DFT results

Task: estimate the OFR2 result for Sr2NH [Fd-3m] (on the lattice of Sr2NF).
Answer: mh* (harmonic average over directions) 4.124 m_0

Task: estimate the HSE result for NaInO2 [R-3m] (-2.4% uniaxial strain along [1-100], other dimensions held).
Answer: computed E_gap 3.67 eV
As measured, unstrained NaInO2 (rhombohedral delafossite, R-3m) has a band gap of 3.9 eV (powder, diffuse reflectance spectroscopy).

Q: What does Stillinger-Weber (force field) give for CdHg3Zn4Se8 [P3m1] (+1.6% biaxial strain in the (10-10) plane)?
A: The E(ε) − E(0) is 3.935 meV/atom and the direction-averaged in-plane stress σip (positive for tension) is 1.551 GPa.

Q: What does PET-OMat-S (machine-learned potential) give for Al4N2PAs [R3m] (+2.4% biaxial strain in the (11-20) plane)?
A: The volume per atom is 16.2 A^3/atom.